Computed values

Within DFT (PBEsol), orthorhombic Rb2PdCl3I (#38) is found to have a volume of 34 Å³ per atom. Within DFT (PBEsol), Zn2Si (Fm-3m) is found to have a volume of 16 Å³ per atom. tetragonal MoRh2Al (#123) was studied in r2SCAN meta-GGA, where its volume equals 14 Å³ per atom. cubic trimanganese silicide (Mn3Si) (#225) was studied in DFT (PBEsol) (remark: doubtful), where its volume equals 11 Å³ per atom. Experiment gives it a volume of 11.71 Å³/atom (diffraction). tetragonal SrAgTeBr (#129) was studied in PET-OMAD-S (machine-learned potential), where its volume equals 27 Å³ per atom. tetragonal KCaAs (#129) was studied in MACE-MPA-0 (machine-learned potential), where its volume equals 33 Å³ per atom. Within r2SCAN meta-GGA, Al2Ga3P5 (Imm2) is found to have a volume of 20 Å³ per atom. MnP-type zirconium monotelluride was studied in PET-MAD-S 1.6 (machine-learned potential), where its volume equals 25 Å³ per atom. In experiments on it, the volume is 24.20 Å³/atom (293 K, diffraction).